Calculated properties

- Mg2LaSmCu4 in P-6m2, No. 187, -1% [0001] uniaxial strain: MACE-MPA-0 (machine-learned potential) volume 20.5 Å³/atom
- GeBiTe3 in P21/m: r²SCAN+rVV10 volume 31.2 Å³/atom
- Mn8Cr in I4/mmm, No. 139: PBEsol volume 10.6 Å³/atom
- PbCl2F3I in Cmce, No. 64, 0.5 GPa: rVV10 volume 21.4 Å³/atom
- MnCo in Pm-3m, No. 221, +3% [001] uniaxial strain: PBEsol+DMFT calculated band gap 0.00 eV
- 3R-TaSe2 in R3m, No. 160, 8 GPa: SCAN density of states within about 0.2 eV of the Fermi level 0.722 states/eV per atom, mean Fermi velocity 3.141 10⁵ m/s
- CuAl8 in I4/mmm, No. 139: r²SCAN+D3(BJ) density of states within about 0.2 eV of the Fermi level 0.302 states/eV per atom
- Al3PO7 in R3m: MACE-MPA-0 (machine-learned potential) bulk modulus 163 GPa
- CdSnAs2 in Fdd2, No. 43: r²SCAN lattice constant a 8.692 Å, lattice constant b 8.693 Å, lattice constant c 12.03 Å, density 5.569 g/cm³, mean distance to the nearest neighbour 2.634 Å [experiment: CdSnAs2 (chalcopyrite, I-42d): density = 5.72 g/cm³]
- InB2N2Sb in P3m1, No. 156: r²SCAN+rVV10 density of states within about 0.2 eV of the Fermi level 0.141 states/eV per atom
- Hf2TiW3C2 in P3m1, No. 156, ε_biax = +2.25% in the (0001) plane, all other strains zero: SCAN density of states within about 0.2 eV of the Fermi level 0.940 states/eV per atom
- Ag5Al3 in C2/m: HSE06 density of states within about 0.2 eV of the Fermi level 0.210 states/eV per atom
- InSbS2 in C2/m: PET-OMat-S (machine-learned potential) lowest optical phonon at the zone centre (negative if imaginary) -34.45 cm⁻¹
- Cu2HgGeSe3Te in Aem2, No. 39: PET-MAD-S 1.6 (machine-learned potential) transverse speed of sound in a polycrystal 1.809 km/s, elastic Debye temperature 207.8 K
- wolframite-type MnMoO4 in P2/c: r²SCAN (remark: not the ground state) mean distance from the Mn site to its 6 nearest neighbours 2.133 Å
- HfAu5Zn4 in P4/mmm, No. 123, ε_biax = +2% in the (001) plane, all other strains zero: MACE-MPA-0 (machine-learned potential) energy relative to the unstrained cell 9.462 meV/atom, mean in-plane stress, positive in tension 4.214 GPa
- PtSn4 in P3121, No. 152: PET-OMat-S (machine-learned potential) elastic constant C44 23.96 GPa, Poisson's ratio (Hill average) 0.352, longitudinal speed of sound in a polycrystal 3.120 km/s, transverse speed of sound in a polycrystal 1.489 km/s, elastic Debye temperature 170.0 K [experiment: PtSn4 (orthorhombic PtSn4-type, Ccce): Debye temperature = 210 K (single crystal, calorimetric, specific heat)]
- K2CdSiTe4 in I-42m, No. 121, I-42m chemical order, 33% hetero-pairs: sX-LDA calculated band gap 0.41 eV
- In2Al6As7Sb in P3m1, No. 156: PET-OMat-S (machine-learned potential) lowest optical phonon at the zone centre (negative if imaginary) 26.22 cm⁻¹
- UGeSe in I4/mmm, No. 139: PBEsol volume 20.4 Å³/atom [experiment: volume = 21.87 Å³/atom (diffraction)]
- D022 VPt3: r²SCAN+rVV10 formation energy -0.51 eV/atom [experiment: formation enthalpy = -110 kJ/mol (direct synthesis calorimetry at 1473 K)]
- Ba2BiCl in R-3m, No. 166: PBEsol elastic constant C13 16.94 GPa, elastic constant C33 19.23 GPa, elastic constant C44 18.27 GPa, Poisson's ratio (Hill average) 0.259, longitudinal speed of sound in a polycrystal 2.599 km/s, transverse speed of sound in a polycrystal 1.482 km/s
- Ba2Pb2Sb2O in I4/mmm, No. 139: N12 (remark: without LO-TO splitting) highest zone-center phonon 252 cm-1
- Zn2Si2As3Sb in C2, No. 5: r²SCAN (remark: without LO-TO splitting) highest zone-center phonon 385 cm-1
- A-La2O3, -1% [11-20] uniaxial strain: PBEsol energy relative to the unstrained cell 0.495 meV/atom, uniaxial stress, positive in tension -0.956 GPa
- NaCl in R3m: PBEsol electron effective mass 0.48 m_e
- CoPt3 in C2/m, spins up-up-down: PBEsol mean distance to the nearest neighbour 2.665 Å
- Co2Ga2Se5 in P-3m1, No. 164, at the lattice parameters of Mn2Ga2Se5: rVV10 magnetic moment 0.22 μB/atom
- VS2H in R3m, No. 160, uniaxially strained by +3% along [1-100], zero transverse strain: r²SCAN+D3(BJ) (remark: doubtful) electron effective mass 1.65 m_e
- NiCuAl in Imma, No. 74, 4.5 GPa: r²SCAN lattice constant a 4.556 Å, lattice constant b 4.786 Å, lattice constant c 6.579 Å, density 6.908 g/cm³, mean distance to the nearest neighbour 2.439 Å
- Pb3S2Te in P-3m1, No. 164: optPBE-vdW calculated band gap 0.56 eV
- HfNi6Ge6 in P6/mmm, No. 191: r²SCAN volume 13.2 Å³/atom